{"compound": "polar orthorhombic (Pca21) Hf0.5Zr0.5O2 with Gd on 6.25% of the cation sites and compensating vacancies on 1.56% of the O sites", "system": "(111) thin film under +3% epitaxial strain, equal biaxial, one Hf15Zr15Gd2O63 SQS supercell, single-domain, Cartesian 1 along the longest lattice vector of the polar cell, 3 along +P with fluorite as the zero of polarization", "method": "r2SCAN+rVV10", "remark": "not checked against measurements", "substrate-clamped piezoelectric constant d33,f in the out-of-plane direction [pm/V]": 1.26}
{"compound": "a-InGaZnO4 at a low density of 4.75 g/cm³", "system": "O atom (bonded to 2 In and 1 Ga; 2.94 Å from the defect) at an O vacancy (charge 0; the missing O was bonded to 2 Ga and 1 Zn; nearest metals Zn at 1.3 Å, Ga at 1.6 Å, Ga at 1.7 Å, Ga at 3.5 Å and In at 3.8 Å)", "method": "HSE06 on r2SCAN geometries", "remark": "such values missed their lab check; a learned potential made the glass", "¹⁷O NMR quadrupolar coupling parameter C_Q [MHz]": 5.03}
{"compound": "cuprite (Cu2O)", "system": "Zn_{Cu} center, lowest-energy structure taken separately for each charge", "method": "HSEsol", "remark": "not checked against measurements", "(0/+1) CTL above the VBM [eV]": 1.40, "d(E_T − E_V)/dp, +1/0 level [meV/GPa]": 0, "rate of change with pressure of E_C − E_T for the (+1/0) level [meV/GPa]": 23}
{"compound": "S_Mo defect 4.6 Å below the Mo(100) surface", "method": "BEEF-vdW on rescaled rev-vdW-DF2 geometries", "remark": "the same calculation in rev-vdW-DF2 missed its lab check on pure metals", "substitution energy of S for Mo (S referenced to gas-phase H2S minus H2, Mo to solid Mo) [eV]": 1.84}
{"compound": "the aqueous cleavage of the B-O bond of B(OH)2-OSi(OH)3 (a cluster model of borosilicate glass) by two HF", "system": "3 further explicit waters, etchant at 1 mol/L, its parts already together, associative path", "method": "ωB97M-V/SMD//B3LYP-D4", "remark": "this method missed its lab check", "relative free energy of the product complex (PC) at 25 °C, with the sum of the isolated reactants set to zero [kJ mol⁻¹]": -2.4}
{"compound": "BPSG with an atomic ratio B:P:Si = 3:2:14 (modeled as Si28B6P4O75)", "system": "reaction P=O + H2O → P(OH)-OH of one molecule with one P=O bond, at one 1.46 Å P=O bond of the attacked PO4 unit, selected for low transition-state energy, the doubly bonded O bound to 1 P", "method": "r2SCAN+rVV10", "remark": "barely checked against measurements; the glass is a bond-switching model; other bonds change too; probably about 0.2 eV too low, to judge by coupled cluster on molecules; a higher saddle may lie on the way", "ΔE‡ (relative to the separated gas molecule and glass) [eV]": 0.33, "energy barrier relative to the most stable pre-reaction complex at the bond [eV]": 0.55}
{"compound": "Li2AuBi", "space_group": "F-43m", "method": "r²SCAN", "remark": "the lattice has imaginary phonons at 295 K in one or more functionals", "a [Å]": 6.742, "observed": "a = 6.65 Å (diffraction)"}
{"compound": "substitutional nitrogen impurity (N_O) in amorphous In-Ga-Zn-O of composition In:Ga:Zn = 5:1:3", "system": "parent site O, CN = 3: Ga (1.85 Å), Zn (1.94 Å), Zn (1.95 Å)", "method": "r²SCAN", "remark": "a learned potential made the glass; not checked against measurements, and a related check on crystals missed; the RPA puts such levels lower in energy; one site in one model", "(−1/+1) CTL below the CBM [eV]": 0.59}